{"formula": "α-Zr", "sg": "P63/mmc", "experiment": "shear modulus 34.1 GPa (hcp), Young's modulus 99.284 GPa (in tension), C11 143.4 GPa (hcp, single crystal, 298 K), C12 72.8 GPa (single crystal, ultrasonic)", "xc": "DFT-PBEsol", "density of electronic states g(E) within roughly 0.2 eV on either side of the Fermi level [states/eV per atom]": 1.022, "average vF [10⁵ m/s]": 3.343, "polycrystalline shear modulus in the Voigt-Reuss-Hill approximation [GPa]": 31.49, "VRH Young's modulus [GPa]": 85.39, "C11 [GPa]": 144.7, "C12 [GPa]": 70.42}
{"formula": "Ca2LaCP", "sg": "P4mm", "case": "+1.5% biaxial strain in the (001) plane", "xc": "DFT-r2SCAN", "density of electronic states g(E) within roughly 0.2 eV on either side of the Fermi level [states/eV per atom]": 0.057, "energy relative to the unstrained structure [meV/atom]": 2.901, "average in-plane normal stress (+ tensile, − compressive) [GPa]": 1.197}
{"formula": "TaVAsP", "sg": "Imm2", "xc": "DFT-r2SCAN", "density of electronic states g(E) within roughly 0.2 eV on either side of the Fermi level [states/eV per atom]": 0.335, "average vF [10⁵ m/s]": 2.649}
{"formula": "Hf2TiRuN4", "sg": "Pmmm", "case": "at 4 GPa", "xc": "DFT-PBE", "density of electronic states g(E) within roughly 0.2 eV on either side of the Fermi level [states/eV per atom]": 0.473}
{"formula": "rhombohedral B3 N5 Sb2", "sg": "R3m", "xc": "LAK", "density of electronic states g(E) within roughly 0.2 eV on either side of the Fermi level [states/eV per atom]": 0.262}
{"formula": "tetragonal Ag3 Pd1", "sg": "I4/mmm", "xc": "DFT-r2SCAN", "density of electronic states g(E) within roughly 0.2 eV on either side of the Fermi level [states/eV per atom]": 0.266, "average vF [10⁵ m/s]": 10.95}
{"formula": "tetragonal Bi1 In2 Sb1", "sg": "P4mm", "case": "+2.4% biaxial strain parallel to (110)", "xc": "PBE+D3(BJ)", "remark": "doubtful", "density of electronic states g(E) within roughly 0.2 eV on either side of the Fermi level [states/eV per atom]": 0.315, "energy relative to the unstrained structure [meV/atom]": 6.718}
{"formula": "tetragonal Br2 Cu1 O2 Sr2", "sg": "I4/mmm", "xc": "PBE+D3(BJ)+U", "density of electronic states g(E) within roughly 0.2 eV on either side of the Fermi level [states/eV per atom]": 0.125}
{"formula": "orthorhombic PtSi", "xc": "DFT-PBE", "density of electronic states g(E) within roughly 0.2 eV on either side of the Fermi level [states/eV per atom]": 0.224}
{"formula": "orthorhombic Co1 Cu1 Fe1 Pd1", "sg": "Pmmm", "xc": "DFT-PBEsol", "density of electronic states g(E) within roughly 0.2 eV on either side of the Fermi level [states/eV per atom]": 0.830, "average vF [10⁵ m/s]": 2.776, "near-EF spin polarization [%]": -61.96, "max. atomic spin moment ms [μB]": 2.913}
{"formula": "NiAs-type PdSb", "xc": "DFT-PBEsol", "density of electronic states g(E) within roughly 0.2 eV on either side of the Fermi level [states/eV per atom]": 0.466}
{"formula": "Hf2TiGeSi4", "sg": "Pm", "xc": "DFT-PBE", "density of electronic states g(E) within roughly 0.2 eV on either side of the Fermi level [states/eV per atom]": 0.449}